| Crystal | Symmetry | Theory | Remark | V/N [Å³ per atom] | experiment |
|---|---|---|---|---|---|
| NaAlAsI | Fmmm, no. 69 | PBE | - | 28.1 | - |
| Ta2NbSi6 | C222 | PET-OMAD-S (machine-learned potential) | - | 14.3 | - |
| α-LiAlO2 | R-3m | SevenNet-l3i5 (machine-learned potential) | - | 8.3 | LiAlO2 (P41212): volume 10.52 Å³/atom (diffraction) |
| NaLiNb2Br12 | Pc, no. 7 | PET-OMat-S+D3(BJ) (machine-learned potential) | - | 28.9 | - |
| LuScGaAlO6 | R3, no. 146 | PBE | - | 10.8 | - |
| zinc blende GaAs | - | PBEsol | - | 22.7 | volume 22.59 Å³/atom (diffraction) |
| ScIn5Y2N8 | Pm | r²SCAN | - | 13.0 | - |
| SnSi7 | P-43m | PET-OMAD-S (machine-learned potential) | - | 21.6 | - |
| ScInAl2O6 | Cm, no. 8 | PBEsol | - | 11.5 | - |
| MgAu2SiS4 | Pmn21, no. 31 | PET-MAD-S 1.6+D3(BJ) (machine-learned potential) | - | 21.0 | - |
| PtNi3Al4 | P4/mmm, no. 123 | PET-OMat-S (machine-learned potential) | - | 12.7 | - |
| B3 BeS | - | PBE | - | 14.5 | - |
| CsAsF6 | R-3, no. 148 | PET-MAD-S 1.6 (machine-learned potential) | - | 16.8 | - |
| Ba2AgAuBi2 | P-6m2, no. 187 | PBE | - | 34.1 | - |
| InAlTe2 | P-6m2 | MACE-MPA-0+D3(BJ) (machine-learned potential) | - | 32.8 | - |
| Cd3HgTe4 | P-43m, no. 215 | MACE-MPA-0 (machine-learned potential) | - | 36.9 | - |
| AlSe | C2/m | r2SCAN+D4 | - | 26.6 | - |
| DyLaRu6BC3 | P-6m2, no. 187 | r2SCAN+D3(BJ)-ATM | doubtful: the cell isn't fully relaxed | 12.8 | - |
| MoCo2B4 | Immm, no. 71 | SevenNet-0 (machine-learned potential) | - | 8.3 | volume 8.34 Å³/atom (diffraction) |
| diamond cubic Si | Fd-3m, no. 227 | AM05 | - | 20.1 | volume 20.02 Å³/atom (300 K, diffraction) |
| Cu3Mg2CdP4 | P-42m | PBEsol | - | 17.8 | - |
| Sc3GaB5Al3N12 | P31m, no. 157 | MACE-MPA-0 (machine-learned potential) | - | 9.5 | - |
| Fe3Ni2 | R-3m | PET-OMat-S (machine-learned potential) | - | 11.4 | - |
| ScInO3 | C2/m, no. 12 | CHGNet 0.3.0+D3(BJ) (machine-learned potential) | - | 12.8 | - |